DFT results

In the lab, unstrained ZnO (P63mc) shows a volume of 11.80 Å³/atom (diffraction). When B1 zinc oxide (uniaxial [001] strain of +0.75%) is calculated with LDA, the volume is 9.3 Å³/atom.